Simulation summary

We ran r2SCAN on orthorhombic Ru₂Sn₃ (remark: without scattering by electrons) and found that its lattice thermal conductivity along the a axis at room temperature from the Boltzmann transport equation with r2SCAN is 1.70 W/(m K), its κ_lat,b (300 K, BTE, r2SCAN) is 1.37 W/(m K), its lattice contribution to the c-axis thermal conductivity at room temperature from Boltzmann transport theory at the r2SCAN level is 2.13 W/(m K), its r2SCAN-BTE orientationally averaged lattice thermal conductivity at room temperature in the isotopically pure limit is 1.76 W/(m K) and its lattice thermal conductivity along the most conductive direction at room temperature (BTE, r2SCAN) is 2.13 W/(m K).
When ordered InAs₀.₅P₀.₅ (space group P4̄m2) is calculated with r2SCAN, the lattice thermal conductivity along the a axis at room temperature from the Boltzmann transport equation with r2SCAN is 42.38 W/(m K), the κ_lat,b (300 K, BTE, r2SCAN) is 42.38 W/(m K), the lattice contribution to the c-axis thermal conductivity at room temperature from Boltzmann transport theory at the r2SCAN level is 39.88 W/(m K), the MFP below which phonons contribute 50% of κ_lat at room temperature (r²SCAN, BTE) is 1146.1 nm, the r2SCAN-BTE orientationally averaged lattice thermal conductivity at room temperature in the isotopically pure limit is 41.66 W/(m K) and the Γ_4ph/Γ_total of heat-carrying phonons at room temperature (r2SCAN, BTE) is 29.9 %.
When CaCoN₂Sr (space group C2/m) is calculated with r2SCAN (remark: without scattering by spins), the lattice thermal conductivity along the a axis at room temperature from the Boltzmann transport equation with r2SCAN is 4.42 W/(m K), the κ_lat,b (300 K, BTE, r2SCAN) is 4.47 W/(m K), the lattice contribution to the c-axis thermal conductivity at room temperature from Boltzmann transport theory at the r2SCAN level is 4.08 W/(m K), the r2SCAN-BTE orientationally averaged lattice thermal conductivity at room temperature in the isotopically pure limit is 4.55 W/(m K) and the lattice thermal conductivity along the most conductive direction at room temperature (BTE, r2SCAN) is 5.17 W/(m K).
When Ca₂O₉PbSi₃ (space group P1̄) is calculated with r2SCAN, the lattice thermal conductivity along the a axis at room temperature from the Boltzmann transport equation with r2SCAN is 1.90 W/(m K), the κ_lat,b (300 K, BTE, r2SCAN) is 1.90 W/(m K), the lattice contribution to the c-axis thermal conductivity at room temperature from Boltzmann transport theory at the r2SCAN level is 1.56 W/(m K), the MFP below which phonons contribute 50% of κ_lat at room temperature (r²SCAN, BTE) is 20.0 nm, the r2SCAN-BTE orientationally averaged lattice thermal conductivity at room temperature in the isotopically pure limit is 1.86 W/(m K) and the Γ_4ph/Γ_total of heat-carrying phonons at room temperature (r2SCAN, BTE) is 9.5 %.
We ran r2SCAN on As₄BeSn₂Zn (space group I4̄) and found that its lattice thermal conductivity along the a axis at room temperature from the Boltzmann transport equation with r2SCAN is 19.27 W/(m K), its κ_lat,b (300 K, BTE, r2SCAN) is 19.27 W/(m K), its lattice contribution to the c-axis thermal conductivity at room temperature from Boltzmann transport theory at the r2SCAN level is 16.63 W/(m K), its MFP below which phonons contribute 50% of κ_lat at room temperature (r²SCAN, BTE) is 211.3 nm, its r2SCAN-BTE orientationally averaged lattice thermal conductivity at room temperature in the isotopically pure limit is 19.46 W/(m K) and its Γ_4ph/Γ_total of heat-carrying phonons at room temperature (r2SCAN, BTE) is 10.1 %.
We ran r²SCAN+rVV10 on Cu₃S₂TaTe₂ (space group Cmm2) and found that its lattice thermal conductivity along the a axis at room temperature from the Boltzmann transport equation with r2SCAN is 5.79 W/(m K), its κ_lat,b (300 K, BTE, r2SCAN) is 5.56 W/(m K), its lattice contribution to the c-axis thermal conductivity at room temperature from Boltzmann transport theory at the r2SCAN level is 4.93 W/(m K), its MFP below which phonons contribute 50% of κ_lat at room temperature (r²SCAN, BTE) is 80.8 nm, its r2SCAN-BTE orientationally averaged lattice thermal conductivity at room temperature in the isotopically pure limit is 5.51 W/(m K) and its Γ_4ph/Γ_total of heat-carrying phonons at room temperature (r2SCAN, BTE) is 9.9 %.
When O₂PrRb (space group R3̄m) is calculated with r2SCAN, the lattice thermal conductivity along the a axis at room temperature from the Boltzmann transport equation with r2SCAN is 6.61 W/(m K), the κ_lat,b (300 K, BTE, r2SCAN) is 6.61 W/(m K), the lattice contribution to the c-axis thermal conductivity at room temperature from Boltzmann transport theory at the r2SCAN level is 2.80 W/(m K), the MFP below which phonons contribute 50% of κ_lat at room temperature (r²SCAN, BTE) is 12.9 nm, the r2SCAN-BTE orientationally averaged lattice thermal conductivity at room temperature in the isotopically pure limit is 5.36 W/(m K) and the Γ_4ph/Γ_total of heat-carrying phonons at room temperature (r2SCAN, BTE) is 14.0 %.
When Al₂GeMgN₄ (space group I4̄2m) is calculated with r2SCAN, the lattice thermal conductivity along the a axis at room temperature from the Boltzmann transport equation with r2SCAN is 93.58 W/(m K), the κ_lat,b (300 K, BTE, r2SCAN) is 93.58 W/(m K), the lattice contribution to the c-axis thermal conductivity at room temperature from Boltzmann transport theory at the r2SCAN level is 90.02 W/(m K), the MFP below which phonons contribute 50% of κ_lat at room temperature (r²SCAN, BTE) is 192.6 nm, the r2SCAN-BTE orientationally averaged lattice thermal conductivity at room temperature in the isotopically pure limit is 104.74 W/(m K) and the Γ_4ph/Γ_total of heat-carrying phonons at room temperature (r2SCAN, BTE) is 1.4 %.
We ran r2SCAN on O₇RuY₃ (space group C222₁) (remark: without scattering by spins) and found that its lattice thermal conductivity along the a axis at room temperature from the Boltzmann transport equation with r2SCAN is 1.92 W/(m K), its κ_lat,b (300 K, BTE, r2SCAN) is 1.87 W/(m K), its lattice contribution to the c-axis thermal conductivity at room temperature from Boltzmann transport theory at the r2SCAN level is 3.07 W/(m K), its r2SCAN-BTE orientationally averaged lattice thermal conductivity at room temperature in the isotopically pure limit is 2.29 W/(m K) and its lattice thermal conductivity along the most conductive direction at room temperature (BTE, r2SCAN) is 3.07 W/(m K).
When O₄Pb₂Pt (space group P4₂/mbc) is calculated with r2SCAN, the lattice thermal conductivity along the a axis at room temperature from the Boltzmann transport equation with r2SCAN is 1.46 W/(m K), the κ_lat,b (300 K, BTE, r2SCAN) is 1.91 W/(m K), the lattice contribution to the c-axis thermal conductivity at room temperature from Boltzmann transport theory at the r2SCAN level is 3.83 W/(m K), the MFP below which phonons contribute 50% of κ_lat at room temperature (r²SCAN, BTE) is 22.6 nm, the r2SCAN-BTE orientationally averaged lattice thermal conductivity at room temperature in the isotopically pure limit is 2.45 W/(m K) and the Γ_4ph/Γ_total of heat-carrying phonons at room temperature (r2SCAN, BTE) is 13.7 %.
We ran r2SCAN on TaBO4 (space group I41/amd) and found that its lattice thermal conductivity along the a axis at room temperature from the Boltzmann transport equation with r2SCAN is 43.12 W/(m K), its κ_lat,b (300 K, BTE, r2SCAN) is 43.12 W/(m K), its lattice contribution to the c-axis thermal conductivity at room temperature from Boltzmann transport theory at the r2SCAN level is 51.90 W/(m K), its MFP below which phonons contribute 50% of κ_lat at room temperature (r²SCAN, BTE) is 187.1 nm, its r2SCAN-BTE orientationally averaged lattice thermal conductivity at room temperature in the isotopically pure limit is 46.21 W/(m K) and its Γ_4ph/Γ_total of heat-carrying phonons at room temperature (r2SCAN, BTE) is 2.4 %.
We ran r2SCAN on BaCu₂GeS₄ (space group P3₁21) and found that its lattice thermal conductivity along the a axis at room temperature from the Boltzmann transport equation with r2SCAN is 1.86 W/(m K), its κ_lat,b (300 K, BTE, r2SCAN) is 1.86 W/(m K), its lattice contribution to the c-axis thermal conductivity at room temperature from Boltzmann transport theory at the r2SCAN level is 1.76 W/(m K), its MFP below which phonons contribute 50% of κ_lat at room temperature (r²SCAN, BTE) is 59.3 nm, its r2SCAN-BTE orientationally averaged lattice thermal conductivity at room temperature in the isotopically pure limit is 1.83 W/(m K) and its Γ_4ph/Γ_total of heat-carrying phonons at room temperature (r2SCAN, BTE) is 7.2 %.
We ran r2SCAN on AsBi₃Mo₂O₁₂ (space group P1) and found that its lattice thermal conductivity along the a axis at room temperature from the Boltzmann transport equation with r2SCAN is 1.85 W/(m K), its κ_lat,b (300 K, BTE, r2SCAN) is 1.84 W/(m K), its lattice contribution to the c-axis thermal conductivity at room temperature from Boltzmann transport theory at the r2SCAN level is 1.52 W/(m K), its MFP below which phonons contribute 50% of κ_lat at room temperature (r²SCAN, BTE) is 14.3 nm, its r2SCAN-BTE orientationally averaged lattice thermal conductivity at room temperature in the isotopically pure limit is 1.72 W/(m K) and its Γ_4ph/Γ_total of heat-carrying phonons at room temperature (r2SCAN, BTE) is 10.4 %.
We ran r2SCAN on orthorhombic LuAP and found that its lattice thermal conductivity along the a axis at room temperature from the Boltzmann transport equation with r2SCAN is 10.33 W/(m K), its κ_lat,b (300 K, BTE, r2SCAN) is 11.50 W/(m K), its lattice contribution to the c-axis thermal conductivity at room temperature from Boltzmann transport theory at the r2SCAN level is 11.42 W/(m K), its MFP below which phonons contribute 50% of κ_lat at room temperature (r²SCAN, BTE) is 85.2 nm, its r2SCAN-BTE orientationally averaged lattice thermal conductivity at room temperature in the isotopically pure limit is 11.12 W/(m K) and its Γ_4ph/Γ_total of heat-carrying phonons at room temperature (r2SCAN, BTE) is 5.9 %. Experimentally, it has a thermal conductivity of 11 W/(m K) (perovskite, 298 K, undoped, average of literature values) and a thermal conductivity of 11 W/(m K) (perovskite, single crystal, undoped, approximate literature average).
We ran r2SCAN on LiBC (space group P63/mmc) and found that its lattice thermal conductivity along the a axis at room temperature from the Boltzmann transport equation with r2SCAN is 129.17 W/(m K), its κ_lat,b (300 K, BTE, r2SCAN) is 129.17 W/(m K), its lattice contribution to the c-axis thermal conductivity at room temperature from Boltzmann transport theory at the r2SCAN level is 27.12 W/(m K), its MFP below which phonons contribute 50% of κ_lat at room temperature (r²SCAN, BTE) is 40.9 nm, its r2SCAN-BTE orientationally averaged lattice thermal conductivity at room temperature in the isotopically pure limit is 108.05 W/(m K) and its Γ_4ph/Γ_total of heat-carrying phonons at room temperature (r2SCAN, BTE) is 11.0 %.
We ran r2SCAN on Ba₄HfO₆ (space group R3̄c) and found that its lattice thermal conductivity along the a axis at room temperature from the Boltzmann transport equation with r2SCAN is 1.99 W/(m K), its κ_lat,b (300 K, BTE, r2SCAN) is 1.99 W/(m K), its lattice contribution to the c-axis thermal conductivity at room temperature from Boltzmann transport theory at the r2SCAN level is 2.97 W/(m K), its MFP below which phonons contribute 50% of κ_lat at room temperature (r²SCAN, BTE) is 16.2 nm, its r2SCAN-BTE orientationally averaged lattice thermal conductivity at room temperature in the isotopically pure limit is 2.32 W/(m K) and its Γ_4ph/Γ_total of heat-carrying phonons at room temperature (r2SCAN, BTE) is 8.3 %.
When hexagonal GaO₃Y (space group P6₃cm) is calculated with r2SCAN, the lattice thermal conductivity along the a axis at room temperature from the Boltzmann transport equation with r2SCAN is 9.46 W/(m K), the κ_lat,b (300 K, BTE, r2SCAN) is 9.46 W/(m K), the lattice contribution to the c-axis thermal conductivity at room temperature from Boltzmann transport theory at the r2SCAN level is 14.67 W/(m K), the MFP below which phonons contribute 50% of κ_lat at room temperature (r²SCAN, BTE) is 103.1 nm, the r2SCAN-BTE orientationally averaged lattice thermal conductivity at room temperature in the isotopically pure limit is 11.32 W/(m K) and the Γ_4ph/Γ_total of heat-carrying phonons at room temperature (r2SCAN, BTE) is 4.0 %.
We ran r2SCAN on Na₂O₃V (space group Pnma) (remark: without scattering by spins) and found that its lattice thermal conductivity along the a axis at room temperature from the Boltzmann transport equation with r2SCAN is 4.28 W/(m K), its κ_lat,b (300 K, BTE, r2SCAN) is 2.48 W/(m K), its lattice contribution to the c-axis thermal conductivity at room temperature from Boltzmann transport theory at the r2SCAN level is 2.19 W/(m K), its r2SCAN-BTE orientationally averaged lattice thermal conductivity at room temperature in the isotopically pure limit is 3.00 W/(m K) and its lattice thermal conductivity along the most conductive direction at room temperature (BTE, r2SCAN) is 4.28 W/(m K).
We ran r2SCAN on NaGe2VO6 (space group C2/c) (remark: without scattering by spins) and found that its lattice thermal conductivity along the a axis at room temperature from the Boltzmann transport equation with r2SCAN is 4.11 W/(m K), its κ_lat,b (300 K, BTE, r2SCAN) is 4.40 W/(m K), its lattice contribution to the c-axis thermal conductivity at room temperature from Boltzmann transport theory at the r2SCAN level is 6.01 W/(m K), its r2SCAN-BTE orientationally averaged lattice thermal conductivity at room temperature in the isotopically pure limit is 4.84 W/(m K) and its lattice thermal conductivity along the most conductive direction at room temperature (BTE, r2SCAN) is 6.01 W/(m K).
We ran r²SCAN+D4 on AlTe (aluminum monotelluride) (space group R3m) and found that its lattice thermal conductivity along the a axis at room temperature from the Boltzmann transport equation with r2SCAN is 25.10 W/(m K), its κ_lat,b (300 K, BTE, r2SCAN) is 25.10 W/(m K), its lattice contribution to the c-axis thermal conductivity at room temperature from Boltzmann transport theory at the r2SCAN level is 1.32 W/(m K), its Γ_4ph/Γ_total of heat-carrying phonons at room temperature (r2SCAN, BTE) is 15.0 %, its MFP below which phonons contribute 50% of κ_lat at room temperature (r²SCAN, BTE) is 104.9 nm and its r2SCAN-BTE orientationally averaged lattice thermal conductivity at room temperature in the isotopically pure limit is 19.44 W/(m K).
When SrMg2N2 (space group P-3m1) is calculated with r2SCAN, the lattice thermal conductivity along the a axis at room temperature from the Boltzmann transport equation with r2SCAN is 12.08 W/(m K), the κ_lat,b (300 K, BTE, r2SCAN) is 12.08 W/(m K), the lattice contribution to the c-axis thermal conductivity at room temperature from Boltzmann transport theory at the r2SCAN level is 7.98 W/(m K), the MFP below which phonons contribute 50% of κ_lat at room temperature (r²SCAN, BTE) is 46.1 nm, the r2SCAN-BTE orientationally averaged lattice thermal conductivity at room temperature in the isotopically pure limit is 10.89 W/(m K) and the Γ_4ph/Γ_total of heat-carrying phonons at room temperature (r2SCAN, BTE) is 6.4 %.
We ran r2SCAN on half-Heusler NiSbSc and found that its lattice thermal conductivity along the a axis at room temperature from the Boltzmann transport equation with r2SCAN is 14.38 W/(m K), its κ_lat,b (300 K, BTE, r2SCAN) is 14.38 W/(m K), its lattice contribution to the c-axis thermal conductivity at room temperature from Boltzmann transport theory at the r2SCAN level is 14.38 W/(m K), its MFP below which phonons contribute 50% of κ_lat at room temperature (r²SCAN, BTE) is 45.0 nm, its r2SCAN-BTE orientationally averaged lattice thermal conductivity at room temperature in the isotopically pure limit is 14.84 W/(m K) and its Γ_4ph/Γ_total of heat-carrying phonons at room temperature (r2SCAN, BTE) is 4.2 %. In experiments on it, the thermal conductivity is 8.1 W/(m K) (295 K, measured total).
When Ba₄O₁₀Ti₃ (space group Fmm2) is calculated with r2SCAN, the lattice thermal conductivity along the a axis at room temperature from the Boltzmann transport equation with r2SCAN is 4.22 W/(m K), the κ_lat,b (300 K, BTE, r2SCAN) is 2.39 W/(m K), the lattice contribution to the c-axis thermal conductivity at room temperature from Boltzmann transport theory at the r2SCAN level is 3.76 W/(m K), the MFP below which phonons contribute 50% of κ_lat at room temperature (r²SCAN, BTE) is 25.9 nm, the r2SCAN-BTE orientationally averaged lattice thermal conductivity at room temperature in the isotopically pure limit is 3.46 W/(m K) and the Γ_4ph/Γ_total of heat-carrying phonons at room temperature (r2SCAN, BTE) is 7.0 %.
We ran r2SCAN on Al₂Ge₂O₇ (space group C2/c) and found that its lattice thermal conductivity along the a axis at room temperature from the Boltzmann transport equation with r2SCAN is 12.02 W/(m K), its κ_lat,b (300 K, BTE, r2SCAN) is 12.14 W/(m K), its lattice contribution to the c-axis thermal conductivity at room temperature from Boltzmann transport theory at the r2SCAN level is 11.82 W/(m K), its MFP below which phonons contribute 50% of κ_lat at room temperature (r²SCAN, BTE) is 118.1 nm, its r2SCAN-BTE orientationally averaged lattice thermal conductivity at room temperature in the isotopically pure limit is 12.22 W/(m K) and its Γ_4ph/Γ_total of heat-carrying phonons at room temperature (r2SCAN, BTE) is 10.0 %.
We ran r²SCAN+rVV10 on CaGaAlSe4 (space group I-4) and found that its lattice thermal conductivity along the a axis at room temperature from the Boltzmann transport equation with r2SCAN is 0.85 W/(m K), its κ_lat,b (300 K, BTE, r2SCAN) is 0.85 W/(m K), its lattice contribution to the c-axis thermal conductivity at room temperature from Boltzmann transport theory at the r2SCAN level is 0.46 W/(m K), its MFP below which phonons contribute 50% of κ_lat at room temperature (r²SCAN, BTE) is 4.0 nm, its r2SCAN-BTE orientationally averaged lattice thermal conductivity at room temperature in the isotopically pure limit is 0.72 W/(m K) and its Γ_4ph/Γ_total of heat-carrying phonons at room temperature (r2SCAN, BTE) is 31.0 %.
When Ag₂CdSiTe₄ (space group I4̄) is calculated with r²SCAN+rVV10, the lattice thermal conductivity along the a axis at room temperature from the Boltzmann transport equation with r2SCAN is 0.83 W/(m K), the κ_lat,b (300 K, BTE, r2SCAN) is 0.83 W/(m K), the lattice contribution to the c-axis thermal conductivity at room temperature from Boltzmann transport theory at the r2SCAN level is 0.73 W/(m K), the MFP below which phonons contribute 50% of κ_lat at room temperature (r²SCAN, BTE) is 34.6 nm, the r2SCAN-BTE orientationally averaged lattice thermal conductivity at room temperature in the isotopically pure limit is 0.81 W/(m K) and the Γ_4ph/Γ_total of heat-carrying phonons at room temperature (r2SCAN, BTE) is 30.5 %.
When CdI2-type magnesium bromide is calculated with r²SCAN+rVV10, the lattice thermal conductivity along the a axis at room temperature from the Boltzmann transport equation with r2SCAN is 6.19 W/(m K), the κ_lat,b (300 K, BTE, r2SCAN) is 6.19 W/(m K), the lattice contribution to the c-axis thermal conductivity at room temperature from Boltzmann transport theory at the r2SCAN level is 0.96 W/(m K), the MFP below which phonons contribute 50% of κ_lat at room temperature (r²SCAN, BTE) is 17.4 nm, the r2SCAN-BTE orientationally averaged lattice thermal conductivity at room temperature in the isotopically pure limit is 4.48 W/(m K) and the Γ_4ph/Γ_total of heat-carrying phonons at room temperature (r2SCAN, BTE) is 9.0 %.
When Ga4SnSe7 (space group Pc) is calculated with r²SCAN+rVV10, the lattice thermal conductivity along the a axis at room temperature from the Boltzmann transport equation with r2SCAN is 0.89 W/(m K), the κ_lat,b (300 K, BTE, r2SCAN) is 0.47 W/(m K), the lattice contribution to the c-axis thermal conductivity at room temperature from Boltzmann transport theory at the r2SCAN level is 0.68 W/(m K), the MFP below which phonons contribute 50% of κ_lat at room temperature (r²SCAN, BTE) is 27.3 nm, the r2SCAN-BTE orientationally averaged lattice thermal conductivity at room temperature in the isotopically pure limit is 0.67 W/(m K) and the Γ_4ph/Γ_total of heat-carrying phonons at room temperature (r2SCAN, BTE) is 20.4 %.
We ran r2SCAN on Ga₂SiTe (space group I4̄2d) and found that its lattice thermal conductivity along the a axis at room temperature from the Boltzmann transport equation with r2SCAN is 12.23 W/(m K), its κ_lat,b (300 K, BTE, r2SCAN) is 12.23 W/(m K), its lattice contribution to the c-axis thermal conductivity at room temperature from Boltzmann transport theory at the r2SCAN level is 10.89 W/(m K), its MFP below which phonons contribute 50% of κ_lat at room temperature (r²SCAN, BTE) is 151.3 nm, its r2SCAN-BTE orientationally averaged lattice thermal conductivity at room temperature in the isotopically pure limit is 12.17 W/(m K) and its Γ_4ph/Γ_total of heat-carrying phonons at room temperature (r2SCAN, BTE) is 9.7 %.
When AsInO₃ (space group R3m) is calculated with r2SCAN, the lattice thermal conductivity along the a axis at room temperature from the Boltzmann transport equation with r2SCAN is 7.25 W/(m K), the κ_lat,b (300 K, BTE, r2SCAN) is 7.25 W/(m K), the lattice contribution to the c-axis thermal conductivity at room temperature from Boltzmann transport theory at the r2SCAN level is 6.27 W/(m K), the MFP below which phonons contribute 50% of κ_lat at room temperature (r²SCAN, BTE) is 57.3 nm, the r2SCAN-BTE orientationally averaged lattice thermal conductivity at room temperature in the isotopically pure limit is 6.92 W/(m K) and the Γ_4ph/Γ_total of heat-carrying phonons at room temperature (r2SCAN, BTE) is 12.8 %.
We ran r²SCAN+rVV10 on RbTlTiO3 (space group Cmcm) and found that its lattice thermal conductivity along the a axis at room temperature from the Boltzmann transport equation with r2SCAN is 0.88 W/(m K), its κ_lat,b (300 K, BTE, r2SCAN) is 0.53 W/(m K), its lattice contribution to the c-axis thermal conductivity at room temperature from Boltzmann transport theory at the r2SCAN level is 2.88 W/(m K), its MFP below which phonons contribute 50% of κ_lat at room temperature (r²SCAN, BTE) is 2.0 nm, its r2SCAN-BTE orientationally averaged lattice thermal conductivity at room temperature in the isotopically pure limit is 1.44 W/(m K) and its Γ_4ph/Γ_total of heat-carrying phonons at room temperature (r2SCAN, BTE) is 17.0 %.
When chalcopyrite copper aluminum disulfide (space group I4̄2d) is calculated with r2SCAN, the lattice thermal conductivity along the a axis at room temperature from the Boltzmann transport equation with r2SCAN is 7.13 W/(m K), the κ_lat,b (300 K, BTE, r2SCAN) is 7.13 W/(m K), the lattice contribution to the c-axis thermal conductivity at room temperature from Boltzmann transport theory at the r2SCAN level is 6.90 W/(m K), the MFP below which phonons contribute 50% of κ_lat at room temperature (r²SCAN, BTE) is 318.9 nm, the r2SCAN-BTE orientationally averaged lattice thermal conductivity at room temperature in the isotopically pure limit is 7.08 W/(m K) and the Γ_4ph/Γ_total of heat-carrying phonons at room temperature (r2SCAN, BTE) is 14.0 %.